When the nickel gallium arsenide Ni₆GaAs (space group #123) is calculated with PET-OMat-S (machine-learned potential), the volume is 11 Å³/atom.
When Ni₅PdCu₂ intermetallic (space group #139) is calculated with DFT (PBEsol), the volume is 11 Å³/atom.
When unstrained NbAs2 (C2/m) is measured, the volume is 18.01 Å³/atom (295 K, diffraction). We ran DFT (PBEsol) on NbAs₂ (niobium diarsenide) (space group #12) (+3% equibiaxial strain in (100)) and found that its volume is 18 Å³/atom.
When unstrained MoS2 (R3m) is measured, the volume is 17.68 Å³/atom (diffraction). When rhombohedral molybdenum disulfide (-1.6% equibiaxial strain in (0001)) is calculated with rev-vdW-DF2, the volume is 17 Å³/atom.